orthorhombic TiBr2Cl (Ama2) was studied in HSE06, where its computed band gap equals 0.00 eV.
Within PBEsol, rhombohedral Pb4SnS2Se3 (R-3m) is found to have a computed band gap of 0.00 eV.
Within GW (G₀W₀@r2SCAN), rhombohedral Bi3InSe6 (R-3m) (R-3m order with 17% unlike pairs) is found to have a computed band gap of 0.89 eV. Measurements on Bi1.5In0.5Se3 (alloy, R-3m) find a band gap of 0.6 eV (film, optical).
monoclinic Ba2GeSe4 (P21/m) was studied in TASK, where its computed band gap equals 2.64 eV.
orthorhombic TaNiGa (Cmcm) (-2% biaxial strain in the (010) plane) was studied in HSE06, where its computed band gap equals 0.00 eV.
cubic SrPb3Po4 (Pm-3m) was studied in HSE06, where its computed band gap equals 0.82 eV.
MgGa2Se4 (P-42m) was studied in LDA, where its computed band gap equals 1.06 eV. When MgGa2Se4 (defect chalcopyrite-like, tetragonal, I-4) is measured, the band gap is 2.96 eV (powder, 300 K, UV-Vis-NIR diffuse reflectance).
Within HSE06, KLaO2 (P63/mmc) (on the lattice of KYO2) is found to have a computed band gap of 4.79 eV.
Within HSE06, orthorhombic Nb8Mn (Fmmm) (at 4 GPa) is found to have a computed band gap of 0.00 eV.
C10H12N2O8Te2 (P-1) was studied in HSE06+D3, where its computed band gap equals 4.26 eV.
cubic SrAlBr6 (Fm-3m) was studied in PBEsol, where its computed band gap equals 0.00 eV.
orthorhombic carbon tetrabromide (CBr4) (Fdd2) was studied in LDA, where its computed band gap equals 2.55 eV.
monoclinic Rb2HfCl4Br2 (C2/m) was studied in r2SCAN0, where its computed band gap equals 6.02 eV.
Hg4Cd2SeTe5 (Cm) was studied in HSE06, where its computed band gap equals 0.32 eV.
Cs2InH5 (P4/mmm) (+1% uniaxial strain along [110]) was studied in HSE06, where its computed band gap equals 2.51 eV.
Within LDA, tetragonal Zr3Ru2Pt (P4/mmm) (+2% biaxial strain in the (001) plane) is found to have a computed band gap of 0.00 eV.
Within B1WC, cubic silver tetracyanoborate (AgBC4N4) (P-43m) is found to have a computed band gap of 5.81 eV.
Within TPSS, monoclinic VRe (P21/m) (+4.5% shear strain between [010] and [100]) is found to have a computed band gap of 0.00 eV.
Within PBEsol+SOC, rhombohedral PdAuSn6 (R-3) is found to have a computed band gap of 0.00 eV.
tetragonal Ca2NiAu3Ga4 (P-4m2) (+1.2% biaxial strain in the (100) plane) was studied in HISS, where its computed band gap equals 0.00 eV.
rhombohedral InSc2Al4N7 (R3m) (-1% biaxial strain in the (0001) plane) was studied in PBEsol, where its computed band gap equals 1.48 eV.
Within HSE06, tetragonal AuInS2 (P42/m) is found to have a computed band gap of 3.75 eV.
Within r2SCAN+rVV10, tetragonal sulfur trioxide (SO3) (P-421c) (at 4 GPa) is found to have a computed band gap of 6.30 eV.
tetragonal KAlSiO4 (I-4) was studied in PBEsol, where its computed band gap equals 4.71 eV.